{"formula": "NbWMo14", "sg": "P4/mmm", "case": "neutral Nb-on-Mo antisite (site 2 of 5), 32-atom cell", "xc": "HSE03", "N(E) within ~0.4 eV of EF [states/eV per atom]": 0.442}
{"formula": "HgAs2", "sg": "P-3m1", "case": "(11-20) surface, 7.4 Å film", "xc": "hybrid DFT (HSE06)", "electron affinity χ [eV]": 3.80}
{"formula": "quaternary Heusler MnRhCoSn", "sg": "F-43m", "xc": "MS-B86bl", "magnetic moment [μB/atom]": 1.27, "experiment": "saturation moment per atom 1.208 μB (5 K, SQUID magnetometry)"}
{"formula": "Cu2ZnSnSSe3", "sg": "P1", "case": "P substituting for S, 1 in 4", "xc": "hybrid DFT (HSE06)", "theoretical largest eigenvalue gap in the neighborhood of the Fermi level [eV]": 0.670, "theoretical HOMO-LUMO gap [eV]": 0.000, "experiment": "Cu2ZnSn(S0.25Se0.75)4 (alloy, kesterite, I-4): optical gap 1.1 eV (film, solar cell absorber, S/(S+Se) ratio by EDS, external quantum efficiency)"}
{"formula": "In4Al3P5Sb2", "sg": "Cm", "case": "neutral In vacancy (site 3 of 4), 42-atom cell, from the pure elements", "xc": "r²SCAN+D3(BJ)", "E_form [eV]": 2.58}
{"formula": "Nb₂CuAl₃", "sg": "P6₃/mmc", "xc": "HISS", "K0 [GPa]": 169}
{"formula": "Zn₃GaAlN₄", "sg": "Cc", "xc": "DFT-LDA", "remark": "doubtful: it includes the strain energy of another functional's geometry", "E_f [eV atom⁻¹]": -0.49}
{"formula": "Ti₄NiC₂", "sg": "Cmcm", "case": "Fe substitutional on Ni, sublattice concentration 1/6", "xc": "DFT-LDA", "remark": "doubtful: it includes the strain energy of another functional's geometry", "substitutional energy [eV]": 0.52}
{"formula": "Ba3As2O8", "sg": "R-3m", "case": "H substituting for O (2-fold site), 1 in 16", "xc": "DFT (r2SCAN)", "total magnetic moment per cell [μB]": 1.002}
{"formula": "Hf₅Zr₂C₃N₄", "sg": "Cm", "case": "Bi substitutional on Zr (next to 3 C and 3 N), sublattice concentration 1/6", "xc": "hybrid DFT (HSE06)", "remark": "doubtful: it includes the strain energy of another functional's geometry", "substitutional energy [eV]": 7.40}
{"formula": "V₂S₃", "sg": "R3̄c", "case": "(101̄1) surface, 9.3-Å-thick slab", "xc": "DFT-LDA", "vacuum work function [eV]": 5.37}
{"formula": "LaAg4Zn", "sg": "F-43m", "case": "Zr substituting for La, 1 in 4", "xc": "MACE-MPA-0 (machine-learned potential)", "substitutional energy [eV]": 1.61}
{"formula": "Al₆PAs₅", "sg": "C222", "xc": "DFT (r2SCAN)", "theoretical largest eigenvalue gap in the neighborhood of the Fermi level [eV]": 1.736, "theoretical HOMO-LUMO gap [eV]": 1.736}
{"formula": "CaFeNiSi₂", "sg": "I4̄m2", "case": "neutral Si vacancy, 45-atom simulation cell, with respect to the elemental phases", "xc": "DFT (PBEsol)", "E_form [eV]": 3.39}
{"formula": "ordered Cd₀.₂₅Hg₀.₂₅Zn₀.₅Te", "sg": "Pmm2", "case": "Al substitutional on Zn, sublattice concentration 1/8", "xc": "r²SCAN+SOC", "remark": "doubtful: it includes the strain energy of another functional's geometry", "substitutional energy [eV]": 0.82}
{"formula": "B11 TiAg", "sg": "P4/nmm", "case": "(101) surface, 13.5-Å-thick slab", "xc": "DFT-LDA", "vacuum work function [eV]": 4.42}
{"formula": "In₆AlAs₄Sb₃", "sg": "R3m", "case": "neutral In vacancy (site 1 of 6), periodic cell with 42 atoms", "xc": "DFT (r2SCAN)", "remark": "doubtful: the moment doesn't fit the electron count, so bands are partly filled on this k-mesh", "total magnetic moment per cell [μB]": 0.775, "highest spin moment of any atom [μB]": 0.229}
{"formula": "NiSn₄", "sg": "P4/nbm", "case": "(100) surface, 6.3-Å-thick slab", "xc": "PBEsol+DMFT", "largest paramagnetic-state d-shell local moment at long times [μB]": 0.038, "maximum instantaneous local moment of a d shell [μB]": 0.949, "quasiparticle mass enhancement": 1.072}
{"formula": "Ti₂WRu", "sg": "P4/mmm", "case": "neutral W vacancy, periodic cell with 32 atoms", "xc": "hybrid DFT (HSE06)", "N(E) within ~0.4 eV of EF [states/eV per atom]": 0.724}
{"formula": "Ta4B7P", "sg": "Pmm2", "case": "middle pair", "xc": "HISS", "N(E) within ~0.4 eV of EF [states/eV per atom]": 0.286}
{"formula": "La3Rh2CuIn3", "sg": "P-62m", "xc": "DFT (PBEsol)", "N(E) within ~0.2 eV of EF [states/eV per atom]": 0.711, "GH [GPa]": 36.09, "polycrystalline Young's modulus (Hill) [GPa]": 95.28, "elastic modulus C11 [GPa]": 126.2, "elastic modulus C12 [GPa]": 62.18, "elastic modulus C13 [GPa]": 71.22}
{"formula": "V₂Cr₂GaSe₈", "sg": "Imm2", "case": "(110) surface, 10.1-Å-thick slab", "xc": "HSEsol", "remark": "doubtful: this k-mesh is coarse for a metal", "ionization energy [eV]": 6.07}
{"formula": "Ta₂Mo₅", "sg": "R3̄m", "case": "(0001) surface, 19.3-Å-thick slab", "xc": "HSEsol+SOC", "N(E) within ~0.2 eV of EF [states/eV per atom]": 0.435}
{"formula": "RuAl₅", "sg": "I4/mcm", "case": "neutral Al vacancy (2-fold site), Ru-rich environment, 24 atoms per supercell", "xc": "DFT-LDA", "remark": "doubtful: it includes the strain energy of another functional's geometry", "E_form [eV]": 2.00}